| formula | space group | system | method | result | measured |
|---|---|---|---|---|---|
| CaN₂ | I4/mmm, No. 139 | (100) slab, 5.4 Å film | PBE+D3 | calculated band gap 0.00 eV | - |
| NbW₂S₄Se₂ | Cm, No. 8 | ultrathin sheet, 2 layers | optB88-vdW | work function 5.80 eV | - |
| cubic perovskite MgRbF₃ | Pm-3m, No. 221 | neutral Mg vacancy defect (Vac_{Mg}), 40-atom cell | r2SCAN+rVV10 | calculated widest gap near the Fermi level 8.431 eV; calculated gap between filled and empty levels 0.000 eV | - |
| AlInCu₂O₄ | P-3m1, No. 164 | (11-20) slab, 6.1 Å film | DFT-PBEsol | ionization potential 4.76 eV | - |
| zinc-blende CdS | F-43m, No. 216 | - | DFT-PBEsol | volume 24.8 Å³/atom | volume 24.81 Å³/atom (diffraction) |
| Si5C3 | Pm | As substituting for Si (site 4 of 5), 1 in 20 | DFT-r2SCAN | density of states within about 0.4 eV of the Fermi level 0.136 states/eV per atom | - |
| Sn₃S₂Se₄ | C2/m, No. 12 | ultrathin sheet, 2 layers | DFT-r2SCAN | hole mass (harmonic mean over directions) 0.361 m_e | - |
| SnSi₄ | R3m, No. 160 | - | DFT-HSE06 | calculated widest gap near the Fermi level 0.623 eV; calculated gap between filled and empty levels 0.623 eV | - |